* rock-salt SiC: RPA@r2SCAN E_form 0.47 eV atom⁻¹ [measured: SiC (phase not stated): formation enthalpy = -65.3 kJ/mol (298 K, marked uncertain)]
* CuSn5 in Cmmm: BEEF-vdW E_form 0.12 eV atom⁻¹
* Hf2Se4I3Br in P1: BEEF-vdW E_form -1.00 eV atom⁻¹
* MgCu2SiSTe3 in Cm: DFT (PBEsol) E_form -0.34 eV atom⁻¹
* SrLiSi in P63/mmc: PET-OMat-S (machine-learned potential) E_form -0.22 eV atom⁻¹
* Li2TlGaS4 in I-4: DFT (PBEsol) E_form -0.85 eV atom⁻¹
* MoTe2 in P63mc: r2SCAN+rVV10 E_form -0.30 eV atom⁻¹ [measured: MoTe2 (P21/m): formation enthalpy = -84 kJ/mol (powder, 298.15 K, quoted from O'Hare and Hope)]
* In2Ga2AsP3 in Pmm2: DFT (PBEsol) E_form -0.27 eV atom⁻¹
* Al3As2Sb in P3m1: DFT-LDA E_form -0.33 eV atom⁻¹
* ZrTiMo2S8 in Cm: HSE06+D3(BJ) E_form -1.18 eV atom⁻¹
* La2Se2HF in P-6m2: DFT-LDA (remark: doubtful: it includes the strain energy of another functional's geometry) E_form -2.37 eV atom⁻¹
* Li2ZnSi in F-43m: RPA@r2SCAN E_form -0.27 eV atom⁻¹
* CaRhAs in P-6m2: SevenNet-l3i5 (machine-learned potential) E_form -0.85 eV atom⁻¹
* SrTiO3 in R-3c: TPSS E_form -3.23 eV atom⁻¹ [measured: SrTiO3 (Pm-3m): formation enthalpy = -398.9 kcal/mol]
* LaNiZnAl in R3m: PET-OMat-S (machine-learned potential) E_form -0.43 eV atom⁻¹
* Cd2HgBeS4 in Pmm2: r2SCAN+SOC E_form -0.73 eV atom⁻¹